Simulation summary

[GGA-PBE] Ti3P2S3 (P-62m), -1.5% biaxial strain in the (0001) plane, other dimensions held: mean distance to the nearest neighbour = 2.416 Å, shortest distance from P to its first shell of neighbours = 2.659 Å, longest distance from P to its first shell of neighbours = 2.659 Å
[GGA-PBEsol] GaB2N2P (P3m1): electron effective mass = 0.42 m_e
[HSE06@PBE] In4SeS3 (P-3m1), P-3m1 order with 0% unlike pairs: calculated band gap = 1.44 eV
[GGA-PBEsol] Ca2Sn2O5Te (I422), at 2 gigapascals: volume = 15.3 Å³/atom
[GGA-PBE] GaNbO2Se2, sheet (remark: doubtful): ionization potential = 5.58 eV
[B3LYP] CaF2 (P4_2/mnm), at 2.5 gigapascals: calculated smallest direct gap = 9.340 eV [expt.: CaF2 (Fm-3m) at ambient pressure: smallest direct gap 12.1 eV (far-UV reflectance)]
[LDA] H2TaVS6 (R3): formation energy = -0.68 eV/atom
[GGA-PBE] ordered Zr0.25Ti0.75Si (Pmm2), at 5 gigapascals: density of states within about 0.2 eV of the Fermi level = 0.556 states/eV per atom